Ti4AuC2As in P-6m2
functional: GGA-PBEsol
electronic DOS in a window of about ±0.2 eV centered on the Fermi energy: 0.694 states/eV per atom

Hf3NbCN3 in Amm2, biaxially strained by -0.5% in the (001) plane
functional: GGA-PBEsol
electronic DOS in a window of about ±0.2 eV centered on the Fermi energy: 0.295 states/eV per atom
strain energy Es: 1.296 meV atom⁻¹
mean in-plane stress (negative in compression): -3.590 GPa

Co4Al3Si in R3, +3.6% shear strain between [1-100] and [0001]
functional: MS-B86bl
electronic DOS in a window of about ±0.2 eV centered on the Fermi energy: 0.739 states/eV per atom

indium ruthenium aluminum oxide (In2RuAlO6) in R-3
functional: rSCAN
electronic DOS in a window of about ±0.2 eV centered on the Fermi energy: 0.177 states/eV per atom
spin polarization near EF: -99.46 %
maximum site-projected spin moment: 0.846 Bohr magnetons

HfCu2Zn intermetallic in P4/mmm, same cell size and shape as TiCu2Zn
functional: SCAN
electronic DOS in a window of about ±0.2 eV centered on the Fermi energy: 0.543 states/eV per atom
mean magnitude of the group velocity on the Fermi surface: 6.329 10⁵ m/s

gold aluminum carbide (Au2Al2C3) in R3m
functional: GGA-PBEsol
remark: doubtful: the average over energy may be far from the value at the Fermi level itself, and can even change the other way
electronic DOS in a window of about ±0.2 eV centered on the Fermi energy: 0.416 states/eV per atom

SnPd2SbBi2 in Cm
functional: AM05
remark: doubtful
electronic DOS in a window of about ±0.2 eV centered on the Fermi energy: 0.475 states/eV per atom

Y4Pt3Ga intermetallic in Pmm2
functional: HISS+SOC
electronic DOS in a window of about ±0.2 eV centered on the Fermi energy: 0.548 states/eV per atom

RhNiPd4 in Amm2
functional: r²SCAN
electronic DOS in a window of about ±0.2 eV centered on the Fermi energy: 0.937 states/eV per atom
spin polarization near EF: -60.46 %
maximum site-projected spin moment: 1.307 Bohr magnetons

Ni3AgCu2Al2 in Pmmm
functional: r²SCAN
electronic DOS in a window of about ±0.2 eV centered on the Fermi energy: 0.341 states/eV per atom
VRH shear modulus G: 72.20 GPa
VRH-averaged elastic modulus E: 189.4 GPa
Hill-averaged Poisson ratio: 0.312
longitudinal sound velocity vl (polycrystalline): 5.765 km s⁻¹
speed of sound (shear waves, polycrystal): 3.014 km s⁻¹

HfSn2 intermetallic in Cmcm
functional: MS2
electronic DOS in a window of about ±0.2 eV centered on the Fermi energy: 0.350 states/eV per atom

trichromium dicarbide in Cmcm, +2.4% uniaxial deformation along [010]
functional: HSE12
electronic DOS in a window of about ±0.2 eV centered on the Fermi energy: 0.336 states/eV per atom
strain energy Es: 7.180 meV atom⁻¹
axial stress under uniaxial loading (tensile positive): 11.18 GPa

cadmium zinc bismuth antimonide (CdZn2BiSb) in P-3m1
functional: HSE
electronic DOS in a window of about ±0.2 eV centered on the Fermi energy: 0.227 states/eV per atom

ZrTiIr intermetallic in Imma, biaxially strained by -0.5% in the (001) plane
functional: GGA-PBEsol
electronic DOS in a window of about ±0.2 eV centered on the Fermi energy: 0.804 states/eV per atom
strain energy Es: 0.773 meV atom⁻¹
mean in-plane stress (negative in compression): -1.319 GPa

Si5C3 in P-4m2, under 1.5 GPa
functional: N12
remark: doubtful
electronic DOS in a window of about ±0.2 eV centered on the Fermi energy: 0.260 states/eV per atom

hexagonal Mn3Sn in P6_3/mmc
functional: r²SCAN
electronic DOS in a window of about ±0.2 eV centered on the Fermi energy: 0.793 states/eV per atom
spin polarization near EF: -53.64 %
maximum site-projected spin moment: 3.830 Bohr magnetons
observed: ordered moment 2.54 μB (single crystal, for Mn, single-crystal neutron diffraction at 300 K)

Ti3Cu4 intermetallic in I4/mmm
functional: MS-B86bl
electronic DOS in a window of about ±0.2 eV centered on the Fermi energy: 0.400 states/eV per atom
spin polarization near EF: -6.25 %
maximum site-projected spin moment: 0.368 Bohr magnetons
observed: ordered moment 0.17 μB (single crystal, for Ti, 5 K, single-crystal neutron diffraction)

ScTi2N3 in P-3m1
functional: GGA-PBEsol
electronic DOS in a window of about ±0.2 eV centered on the Fermi energy: 0.321 states/eV per atom
VRH shear modulus G: 190.6 GPa
VRH-averaged elastic modulus E: 462.9 GPa
elastic constant C11: 512.5 GPa
elastic constant C12: 133.4 GPa
elastic constant C13: 158.5 GPa

Pd2Co3Pt2Ni intermetallic in I-4m2, biaxially strained by -0.75% in the (100) plane
functional: r²SCAN
remark: doubtful: the cells may differ in a second way, such as a distortion that only some of them made, so their differences needn't come from the stated change
electronic DOS in a window of about ±0.2 eV centered on the Fermi energy: 0.781 states/eV per atom

ordered Hf0.2Zr0.8Zn in P4/mmm, -0.8% uniaxial deformation along [100]
functional: vdW-DF
electronic DOS in a window of about ±0.2 eV centered on the Fermi energy: 0.297 states/eV per atom

palladium nickel indium antimonide (PdNi2InSb) in P3m1
functional: WC
electronic DOS in a window of about ±0.2 eV centered on the Fermi energy: 0.551 states/eV per atom

WNi3 in P63/mmc, +3.6% biaxial strain in the (11-20) plane, other dimensions held
functional: v2-sregTM
electronic DOS in a window of about ±0.2 eV centered on the Fermi energy: 0.930 states/eV per atom

chromium cobalt germanide (CrCoGe) in P6_3/mmc
functional: GGA-PBEsol
electronic DOS in a window of about ±0.2 eV centered on the Fermi energy: 1.022 states/eV per atom
spin polarization near EF: 28.95 %
maximum site-projected spin moment: 1.628 Bohr magnetons

Co3Zn intermetallic in R-3m
functional: GGA-PBEsol
electronic DOS in a window of about ±0.2 eV centered on the Fermi energy: 1.033 states/eV per atom
mean magnitude of the group velocity on the Fermi surface: 2.881 10⁵ m/s
spin polarization near EF: -60.29 %
maximum site-projected spin moment: 1.583 Bohr magnetons
MAE per atom (> 0 for easy axis): 0.054 meV atom⁻¹
K_MCA (> 0 for an easy axis): 0.797 MJ/m³

ScZr5 intermetallic in Cm
functional: LDA
electronic DOS in a window of about ±0.2 eV centered on the Fermi energy: 0.833 states/eV per atom

palladium ditelluride in P-3m1, biaxially strained by -3% in the (10-10) plane
functional: GGA-PBEsol
electronic DOS in a window of about ±0.2 eV centered on the Fermi energy: 0.481 states/eV per atom
mean magnitude of the group velocity on the Fermi surface: 6.584 10⁵ m/s
mean in-plane stress (negative in compression): -3.108 GPa

CoSn4 intermetallic in P4/nbm, biaxially strained by +1% in the (001) plane
functional: HISS
remark: doubtful: the cells may differ in a second way, such as a distortion that only some of them made, so their differences needn't come from the stated change
electronic DOS in a window of about ±0.2 eV centered on the Fermi energy: 0.227 states/eV per atom
strain energy Es: 0.116 meV atom⁻¹
mean in-plane stress (negative in compression): 2.179 GPa

LaPt2Zn2 intermetallic in I4/mmm
functional: WC
electronic DOS in a window of about ±0.2 eV centered on the Fermi energy: 0.449 states/eV per atom

AgCu2SbTe4 in I-42m
functional: PBEsol+SOC
electronic DOS in a window of about ±0.2 eV centered on the Fermi energy: 0.219 states/eV per atom

titanium tantalum vanadium carbide (TiTaV2C4) in C2/m
functional: OFR2
electronic DOS in a window of about ±0.2 eV centered on the Fermi energy: 0.457 states/eV per atom

MoMnFeZn intermetallic in F-43m
functional: vdW-DF2
electronic DOS in a window of about ±0.2 eV centered on the Fermi energy: 1.029 states/eV per atom
mean magnitude of the group velocity on the Fermi surface: 1.924 10⁵ m/s
spin polarization near EF: -65.18 %
maximum site-projected spin moment: 0.594 Bohr magnetons
MAE per atom (> 0 for easy axis): 0.000 meV atom⁻¹
K_MCA (> 0 for an easy axis): 0.000 MJ/m³

W4Ru5Al in P4/mmm
functional: rSCAN
electronic DOS in a window of about ±0.2 eV centered on the Fermi energy: 0.823 states/eV per atom